{"formula": "MnCoSi", "sg": "P63/mmc", "case": "no spin", "expt.": "MnCoSi (Pnma): volume 12.34 Å³/atom (diffraction)", "xc": "r2SCAN", "volume [Å³/atom]": 10.6}
{"formula": "ThTeSe2", "sg": "P21/m, no. 11", "case": "temperature: 600, phases: crystal", "xc": "r2SCAN+rVV10", "volume of the crystal at 600 K, by ab initio dynamics [Å³ per atom]": 31.53}